Computed values

Experiment gives WSeS (P3m1) an optical gap of 1.9 eV (film, 1 layer, 0 K, photoluminescence). WSeS (tungsten sulfide selenide) [P-6m2, #187] was studied in r2SCAN+rVV10, where its theoretical VBM–CBM gap equals 0.84 eV.
Within DFT-HSE06, interstitial H in AgGa2AsSe2 [I-4m2] is found to have a (+1/0) level relative to the valence band maximum of 0.90 eV and a (+1/0) level's depth below the conduction band minimum of 0.01 eV.
A (101)-oriented surface of ZrVO4 [I4_1/a, #88] (outermost layer ZrO, subsurface O, from the bulk band edges) was studied in DFT-HSE06, where its electron affinity (EA) equals 2.73 eV.
A germanium substitutional on arsenic in KAsF6 (potassium hexafluoroarsenate(V)) [R-3m, #166] was studied in r2SCAN with HSE06 band edges (remark: further charges may be stable), where its number of unpaired spins in charge state 0 equals 1 and its number of unpaired spins in charge state -1 equals 0.00.
A dilute Pt solute in C49 zirconium disilicide was studied in DFT-r2SCAN (remark: it replaces Si; with a chemical potential of -0.01 eV for the replaced atom), where its enthalpy of solution from the pure element equals -0.88 eV.
The (010) surface of Sr2RhSbO6 [P21/c] (ending in 2 O over Sr, from the bulk band edges) was studied in DFT-r2SCAN, where its VBM depth below vacuum equals 5.14 eV.
The (001) surface of Cs2WO4 [Pnma] (ending in O over CsWO) was studied in DFT-r2SCAN, where its E_surf equals 0.34 J/m².
A (001)-oriented surface of Sr3Ta2O8 [C2/c, #15] (outermost layer half a layer of Sr, subsurface O) was studied in DFT-r2SCAN, where its depth of empty surface states below the conduction band minimum equals 0.46 eV and its direction-averaged surface stress (tensile positive) equals 0.3 N/m.
Within r2SCAN+rVV10 with HSE06 band edges, a fluorine substitutional on sulfur in TiS3 (titanium trisulphide) [P2_1/m, #11] (lattice site 2e (0.74, 0.25, 0.45), growth environment where the defect forms most readily) (remark: further charges may be stable) is found to have an energy of defect formation with the Fermi level at the gap centre of 0.79 eV.
Within DFT-r2SCAN, the (100) surface of cubic Laves phase YCo2 [Fd-3m] (ending in half a plane of Co over Y) is found to have a work function Φ of 3.17 eV.
Bi on Ag's site in AgBi3O2(PO4)2 [P1] was studied in DD-RSH-CAM (remark: further charges may be stable), where its (+2/+1) level relative to the valence band maximum equals 4.01 eV and its (+2/+1) level's depth below the conduction band minimum equals 1.05 eV.
A phosphorus substitutional on silicon next to an oxygen substitutional on nitrogen in β-trisilicon tetranitride was studied in DFT-r2SCAN (remark: some electrons of O_N–P_Si(-4) may be the host's own; O_N–P_Si(-4) may not be converged), where its metastable (−3/−4) level relative to the valence band maximum equals 4.29 eV.
Within r2SCAN with HSE06 band edges, a carbon substitutional on oxygen in hexagonal perovskite Ba5Ta4O15 (lattice site 3e (0.5, 0, 0), growth environment where the defect forms most readily) (remark: further charges may be stable) is found to have a formation energy E_f of the defect with charge -2 for a Fermi level at the top of the valence band of 9.18 eV.
Within r2SCAN with HSE06 band edges, a germanium antisite on the copper site in BaCu6Ge2S8 [Pbcm, #57] (lattice site 8e (0.44, 0.59, 0.55), growth environment where the defect forms most readily) is found to have a formation energy E_f of the defect with charge +1 for a Fermi level at the top of the valence band of 0.26 eV, a formation energy E_f of the defect with charge 0 for a Fermi level at the top of the valence band of 1.30 eV and a formation energy E_f of the defect with charge -1 for a Fermi level at the top of the valence band of 2.77 eV.
Within r2SCAN+rVV10 with HSE06 band edges, a vanadium substitutional on magnesium in MgCdTe2 [I-42d, #122] is found to have a full width at half maximum of the emission band at room temperature for electron capture at charge +1 of 0.30 eV.
Within DFT-r2SCAN, a dilute Ge solute in hexagonal WC [P-6m2] (remark: it replaces C) is found to have an enthalpy of dissolution per solute atom at saturation of 4.26 eV and a change in volume on solute incorporation of 11.5 Å³ per solute atom.